Crystal & Symmetry & Case & Functional & Calculated Eg [eV] & observed \\
\hline
AuAg (11-20) & R-3m, no. 166 & thickness t = 8.6 Å & PBEsol & 0.00 & - \\
Ge2SiN4 (010) & P21/m, no. 11 & thickness t = 7.6 Å & HSE06@PBE & 2.27 & - \\
Hg2Zn3S4Se & Imm2 & (010) surface, 5.9 Å film & HSE06 & 2.03 & - \\
Al2CTe & R3m & (11-20) surface, 7.3 Å film & HSE06@PBE & 1.58 & - \\
Zr (zirconium) & Cmcm, no. 63 & - & PBE & 0.00 & Zr (P63/mmc): band gap 0 eV (a metal, no gap) \\
diamond-cubic germanium (001) & Fd-3m, no. 227 & 7.2 Å film with H-terminated surfaces & HSEsol & 2.13 & - \\
Al2PSb & R3m & (11-20) surface, 16.6 Å film & PBE0@PBE & 1.72 & - \\
ordered Na0.75Li0.25S (11-20) & P-6m2, no. 187 & thickness t = 10.8 Å & HSE06@PBE & 2.20 & - \\
SnPtS2Se2 & P2/m, no. 10 & - & LDA (VWN) & 0.15 & - \\
HfZr5Si2O16 & I-4m2 & - & HSE06@PBE & 5.88 & - \\
InGaPSb & R3m, no. 160 & - & PBE+D3 & 0.00 & - \\
GaAl3B2As4P2 & Cm, no. 8 & - & HSE03 & 0.84 & - \\